First-principles data

HSE06 gives La$_8$CaSrSi$_6$O$_{26}$ (P3) a calculated band gap of 6.5 eV. r2SCAN gives Ga$_2$Ir$_2$La (P4/nmm) a calculated band gap of 0.0 eV. HSE06 predicts that CaTa3NbO11 (P6322) has a calculated band gap of 4.7 eV. DD-r2SCANH with spin-orbit coupling gives Bi$_2$WO$_{10}$Te$_2$ (C2/c) a calculated band gap of 4.1 eV. HSE06 gives BiSbTe2S (R3m) a calculated band gap of 0.7 eV. r2SCAN predicts that Mg4Sb2O9 (P-3c1) has a calculated band gap of 3.7 eV. r2SCAN+rVV10 gives SnO (Cmcm) a calculated band gap of 1.3 eV. Experimentally, SnO (P4/nmm) has a band gap of 0.7 eV (indirect, approximate). HSE06 predicts that BiN$_8$S$_{16}$As$_7$F$_{48}$ (C2/m) has a calculated band gap of 2.8 eV. G0W0 with spin-orbit coupling predicts that SnTi$_3$O$_8$ (Immm) has a calculated band gap of 3.5 eV. HSE06 gives CsHgNO$_3$Cl$_2$ (P6$_3$/mmc) a calculated band gap of 5.0 eV. Experiment gives it a band gap of 3.1 eV. r2SCAN gives BaFe31 (Fm-3m) a calculated band gap of 0.0 eV. HSEsol predicts that FeAg$_{24}$Sb$_7$O$_{32}$ (P1) has a calculated band gap of 1.2 eV. HSE06 predicts that orthorhombic GaFeO$_3$ (Pna2$_1$) has a calculated band gap of 3.7 eV. Experimentally, GaFeO3 (Pna21) has a band gap of 2.3 eV (approximate value). HSE06 predicts that Sb$_2$O$_5$S (Aem2) has a calculated band gap of 3.8 eV. HSE06 gives Sc$_2$CaO$_4$ (Cmcm) a calculated band gap of 4.5 eV. GW (G0W0@r2SCAN) gives NaB$_3$ (P4/mbm) (start: r²SCAN) a calculated band gap of 2.1 eV.